DFT results

crystal	space group	measured	theory	calculated VBM–CBM gap [eV]
CdCl<sub>2</sub>	R-3m	band gap = 6.4 eV (single crystal, near-normal-incidence reflectance)	HSE06+D3	4.92
HfBa<sub>2</sub>CsS<sub>4</sub>Cl	I4/mcm	-	HSE06	3.29
Na<sub>2</sub>ZnSe<sub>2</sub>O<sub>6</sub>	R-3	-	r²SCAN	4.79
PtBe5	F-43m	-	r²SCAN	0.12
VNaO<sub>3</sub>	R-3	VNaO3 (C2/c): band gap = 3.1 eV (powder, 295 K, diffuse reflectance)	HSE06	4.09
BaZnAsP	P4/nmm	-	r2SCAN+rVV10	0.00
CeNBr	P4/nmm	-	HSE06	2.52
Ir2H	P-31m	-	r²SCAN	0.00
Sr3Ca2SnS6	C2/m	-	HSE06	2.71
Ni3Ti-type Pt<sub>3</sub>Ti	-	-	r²SCAN	0.00
AuCs<sub>4</sub>Cl<sub>3</sub>	P4/mmm	-	HSE06	3.32
Hg<sub>6</sub>PF<sub>9</sub>Te<sub>4</sub>	P1	-	r²SCAN	2.64